* δ-titanium hydride: MACE-MPA-0 (machine-learned potential) (remark: doubtful: the cell is unstable against strain in DFT) G$_H$ 64.72 GPa, Hill-averaged Young's modulus 171.3 GPa, elastic stiffness constant C$_{11}$ 220.7 GPa, elastic stiffness constant C$_{12}$ 132.4 GPa, elastic stiffness constant C$_{44}$ 83.62 GPa, isotropic Poisson ratio (VRH) 0.324
* zinc metastannate in #13: MACE-MPA-0+D3(BJ) (machine-learned potential) G$_H$ 40.82 GPa, Hill-averaged Young's modulus 111.0 GPa, isotropic Poisson ratio (VRH) 0.359, polycrystalline P-wave velocity 5.236 km/s, transverse sound velocity v$_t$ of the polycrystalline aggregate 2.454 km/s, elastic-constant Debye temperature T$_D$ 365.7 K
* Co$_6$Pd in #164: MEAM (force field) G$_H$ 90.20 GPa, Hill-averaged Young's modulus 236.9 GPa, elastic stiffness constant C$_{11}$ 333.2 GPa, elastic stiffness constant C$_{12}$ 153.0 GPa, elastic stiffness constant C$_{13}$ 142.1 GPa, elastic stiffness constant C$_{33}$ 366.4 GPa
* LaYV$_2$O$_6$ in #31: SevenNet-0 (machine-learned potential) G$_H$ 36.02 GPa, Hill-averaged Young's modulus 100.2 GPa
* SnGe in #216: PET-OMAD-S (machine-learned potential) G$_H$ 25.37 GPa, Hill-averaged Young's modulus 64.95 GPa, elastic stiffness constant C$_{11}$ 72.30 GPa, elastic stiffness constant C$_{12}$ 37.63 GPa, elastic stiffness constant C$_{44}$ 32.76 GPa
* Cd$_5$Se$_4$Te in #119: PET-OMat-S (machine-learned potential) G$_H$ 15.16 GPa, Hill-averaged Young's modulus 40.61 GPa, elastic stiffness constant C$_{11}$ 67.10 GPa, elastic stiffness constant C$_{12}$ 23.80 GPa, elastic stiffness constant C$_{13}$ 36.02 GPa, elastic stiffness constant C$_{33}$ 53.80 GPa
* MgZnGe$_2$O$_6$ in #146: rigid-ion Morse (force field) G$_H$ 89.64 GPa, Hill-averaged Young's modulus 232.3 GPa, elastic stiffness constant C$_{11}$ 383.4 GPa, elastic stiffness constant C$_{12}$ 147.9 GPa, elastic stiffness constant C$_{13}$ 88.77 GPa, elastic stiffness constant C$_{33}$ 309.0 GPa
* HgPbBi$_2$ in #156: PET-MAD-S 1.6 (machine-learned potential) G$_H$ 6.63 GPa, Hill-averaged Young's modulus 18.70 GPa, elastic stiffness constant C$_{11}$ 53.25 GPa, elastic stiffness constant C$_{12}$ 34.80 GPa, elastic stiffness constant C$_{13}$ 22.05 GPa, elastic stiffness constant C$_{33}$ 47.92 GPa
* indium monosulfide in #12: DFT (LDA) G$_H$ 21.38 GPa, Hill-averaged Young's modulus 54.66 GPa, isotropic Poisson ratio (VRH) 0.279
* 2H-tungsten diselenide: PET-MAD-S 1.6+D3(BJ) (machine-learned potential) G$_H$ 24.11 GPa, Hill-averaged Young's modulus 60.50 GPa, elastic stiffness constant C$_{11}$ 186.3 GPa, elastic stiffness constant C$_{12}$ 39.20 GPa, elastic stiffness constant C$_{13}$ 4.34 GPa, elastic stiffness constant C$_{33}$ 32.31 GPa; vs expt.: WSe2 (2H, P63/mmc): C33 = 52.1 GPa (few layers, 300 K, Raman spectroscopy with linear chain analysis); WSe2 (P63/mmc): Young's modulus = 258.6 GPa (monolayer)
* Mo$_6$Cu$_7$ in #166: MACE-MPA-0 (machine-learned potential) G$_H$ 78.93 GPa, Hill-averaged Young's modulus 214.3 GPa, elastic stiffness constant C$_{11}$ 361.4 GPa, elastic stiffness constant C$_{12}$ 216.0 GPa, elastic stiffness constant C$_{13}$ 178.7 GPa, elastic stiffness constant C$_{33}$ 390.3 GPa
* SiSn in #25: DFT-PBEsol G$_H$ 30.06 GPa, Hill-averaged Young's modulus 77.28 GPa, isotropic Poisson ratio (VRH) 0.285, H$_V$ (empirical estimate) 4.540 GPa, polycrystalline P-wave velocity 4.684 km/s, transverse sound velocity v$_t$ of the polycrystalline aggregate 2.568 km/s
* MnCoFe$_6$ in #166: MEAM (force field) G$_H$ 81.60 GPa, Hill-averaged Young's modulus 211.5 GPa, elastic stiffness constant C$_{11}$ 310.4 GPa, elastic stiffness constant C$_{12}$ 117.4 GPa, elastic stiffness constant C$_{13}$ 89.30 GPa, elastic stiffness constant C$_{33}$ 342.1 GPa
* perovskite YGaO3 in Pnma: MACE-MPA-0 (machine-learned potential) G$_H$ 81.73 GPa, Hill-averaged Young's modulus 212.7 GPa, isotropic Poisson ratio (VRH) 0.301, polycrystalline P-wave velocity 6.902 km/s, transverse sound velocity v$_t$ of the polycrystalline aggregate 3.682 km/s, elastic-constant Debye temperature T$_D$ 544.4 K
* Ge$_3$S$_2$Se in #164: DFT (LDA) G$_H$ 53.62 GPa, Hill-averaged Young's modulus 129.5 GPa, elastic stiffness constant C$_{11}$ 141.8 GPa, elastic stiffness constant C$_{12}$ 29.64 GPa, elastic stiffness constant C$_{13}$ 50.77 GPa, elastic stiffness constant C$_{33}$ 119.4 GPa
* MnCoPt$_6$ in #99: PET-OMat-S (machine-learned potential) G$_H$ 74.89 GPa, Hill-averaged Young's modulus 200.0 GPa, elastic stiffness constant C$_{11}$ 268.7 GPa, elastic stiffness constant C$_{12}$ 171.0 GPa, elastic stiffness constant C$_{13}$ 168.0 GPa, elastic stiffness constant C$_{33}$ 267.6 GPa
* LiYSi$_2$O$_6$ in #123, at 4 GPa: PET-OMat-S (machine-learned potential) G$_H$ 143.0 GPa, Hill-averaged Young's modulus 358.6 GPa, elastic stiffness constant C$_{11}$ 396.3 GPa, elastic stiffness constant C$_{12}$ 155.2 GPa, elastic stiffness constant C$_{13}$ 183.7 GPa, elastic stiffness constant C$_{33}$ 346.2 GPa
* LaZnFeO4 in R3m: PET-OMat-S (machine-learned potential) G$_H$ 42.74 GPa, Hill-averaged Young's modulus 115.1 GPa, elastic stiffness constant C$_{11}$ 168.7 GPa, elastic stiffness constant C$_{12}$ 89.02 GPa, elastic stiffness constant C$_{13}$ 111.2 GPa, elastic stiffness constant C$_{33}$ 172.6 GPa
* Al2TaNbO8 in I-4m2: MACE-MPA-0 (machine-learned potential) G$_H$ 65.10 GPa, Hill-averaged Young's modulus 178.2 GPa, elastic stiffness constant C$_{11}$ 442.1 GPa, elastic stiffness constant C$_{12}$ 115.3 GPa, elastic stiffness constant C$_{13}$ 138.2 GPa, elastic stiffness constant C$_{33}$ 374.9 GPa
* In$_3$GaTe$_2$Se$_2$ in #156: PET-OMAD-S+D3(BJ) (machine-learned potential) G$_H$ 15.04 GPa, Hill-averaged Young's modulus 39.23 GPa, elastic stiffness constant C$_{11}$ 60.89 GPa, elastic stiffness constant C$_{12}$ 23.43 GPa, elastic stiffness constant C$_{13}$ 18.53 GPa, elastic stiffness constant C$_{33}$ 57.62 GPa
* PdPtTe2Se2 in P2/m: PET-OMat-S (machine-learned potential) G$_H$ 21.60 GPa, Hill-averaged Young's modulus 56.27 GPa
* K$_2$PdO$_2$ in #71: DFT-PBEsol G$_H$ 14.57 GPa, Hill-averaged Young's modulus 40.30 GPa, isotropic Poisson ratio (VRH) 0.383, polycrystalline P-wave velocity 4.244 km/s, transverse sound velocity v$_t$ of the polycrystalline aggregate 1.850 km/s
* indium phosphide in #186, on the lattice of InAs: MACE-MPA-0 (machine-learned potential) G$_H$ 25.57 GPa, Hill-averaged Young's modulus 62.99 GPa, elastic stiffness constant C$_{11}$ 73.32 GPa, elastic stiffness constant C$_{12}$ 25.69 GPa, elastic stiffness constant C$_{13}$ 16.99 GPa, elastic stiffness constant C$_{33}$ 86.13 GPa; vs expt.: unstrained InP (F-43m): shear modulus = 33 GPa; unstrained InP (zincblende, F-43m): Young's modulus = 93.8 GPa (isotropic polycrystal average)
* Cu3Au-type NbIr$_3$, at 7.5 GPa: PET-OMat-S (machine-learned potential) G$_H$ 208.1 GPa, Hill-averaged Young's modulus 518.6 GPa, elastic stiffness constant C$_{11}$ 537.3 GPa, elastic stiffness constant C$_{12}$ 241.7 GPa, elastic stiffness constant C$_{44}$ 261.7 GPa, isotropic Poisson ratio (VRH) 0.246